tetragonal CsPbBr3 (space group I4/mcm) was studied in SevenNet-0+D3(BJ) (machine-learned potential), where its V/N equals 40 Å³ per atom. As measured, CsPbBr3 (Pnma) has a volume of 39.66 Å³/atom (293 K, diffraction).
Within HSE06, BaCdSn (space group Cmcm) is found to have a V/N of 35 Å³ per atom.
Mg3Au4Al (space group P4/mmm) was studied in PET-OMat-S (machine-learned potential), where its V/N equals 18 Å³ per atom.
Tl4SiGe3P4 (space group Cm) was studied in PET-MAD-S 1.6 (machine-learned potential), where its V/N equals 26 Å³ per atom.